Compound & Symmetry & Case & Method & Mean atomic volume [Å3/atom] & experimental value \\
\hline
Mg2HgZnO4 & P4/mmm & - & GGA-PBEsol & 11.2 & - \\
polar orthorhombic ZrO2 & - & +0.5% biaxial strain in the (001) plane & GGA-PBE & 11.8 & unstrained ZrO2 (Pca21): volume 11.28 Å³/atom (diffraction) \\
CsK2 & P63/mmc, No. 194 & - & MACE-MPA-0 (machine-learned potential) & 86.8 & - \\
AgCuAl2 & R3m, No. 160 & +2% biaxial strain in the (11-20) plane & r²SCAN & 15.4 & - \\
Sn2GeSi & Pmm2, No. 25 & - & MACE-MPA-0 (machine-learned potential) & 28.0 & - \\
CoIn2O4 & Fd-3m, No. 227 & - & PBE+U & 13.2 & - \\
LaLuAl2O6 & P4/mmm, No. 123 & at 5 GPa & GGA-PBEsol & 10.0 & - \\
β-Li3AsO4 & - & +1.5% biaxial strain in the (001) plane & GGA-PBE & 11.1 & - \\